First-principles data

At the DFT-r2SCAN level, VZn3 in P63/mmc shows a computed band gap of 0.00 eV.

According to HISS, Ba2SrFe3O9 in P-3m1 (+0.75% shear strain between [11-20] and [1-100]) has a computed band gap of 0.00 eV.

According to HSEsol, Pd4CoIr7 in C2 has a computed band gap of 0.00 eV.

According to DFT-HSE06, Ba2HgSbBi in Cmc21 (+1.5% biaxial strain in the (001) plane, other dimensions held) has a computed band gap of 0.23 eV.

According to DFT-r2SCAN, Ti$_5$In$_4$Ga in P4/mmm, no. 123 (uniaxial strain ε = +1.5% along [110]) has a computed band gap of 0.00 eV.

According to AM05, Sc$_2$Ni$_3$Cu$_3$ in R32, no. 155 has a computed band gap of 0.00 eV.

At the DFT (LDA) level, GeBi$_2$Sb$_2$S$_7$ in P$\bar{3}$m1, no. 164 (remark: doubtful: the gap is so narrow that the bands may be crossed or inverted) shows a computed band gap of 0.06 eV.

At the WC level, WO$_3$ (tungstia) in Pbcn, no. 60 (uniaxial strain ε = +2.4% along [001]) shows a computed band gap of 1.48 eV. Measurements on unstrained WO3 (P21/c) find a band gap of 2.7 eV.

At the GLLB-SC level, Ga$_6$PAs$_5$ in Cm, no. 8 (-3% equibiaxial strain in (010)) shows a computed band gap of 1.33 eV.

At the mBEEF level, dimorphite (As4S3) in Pnma (+1% biaxial strain in the (001) plane, other dimensions held) shows a computed band gap of 2.59 eV.

According to DFT-HSE06, ZnCd4S4Se in P1 (-1.5% uniaxial strain along [010]) has a computed band gap of 2.10 eV.

At the DFT-r2SCAN level, Co2Al2Sn in P-3m1 (on the lattice of Co2Al2Ge) shows a computed band gap of 0.00 eV.

According to HSE12s, Pt$_2$Al$_3$ in P$\bar{3}$m1, no. 164 (uniaxial strain ε = -1% along [11$\bar{2}$0]) has a computed band gap of 0.00 eV.

At the DFT-HSE06 level, beta-mercury(II) sulfide in F$\bar{4}$3m, no. 216 shows a computed band gap of 0.38 eV. As measured, HgS (F-43m) has an optical gap of 0.54 eV (film, absorption edge from transmission and reflection).

At the vdW-DF-C09 level, K$_4$CdZnSn$_2$ in C2/m, no. 12 (ordered C2/m structure with 100% unlike-atom pairs) shows a computed band gap of 0.16 eV.

At the LDA (VWN) level, BiInS$_3$ in Cmc2$_1$, no. 36 shows a computed band gap of 1.45 eV. In the lab, BiInS3 (Pnma) shows a band gap of 1.3 eV (film, 500 nm, optical absorption).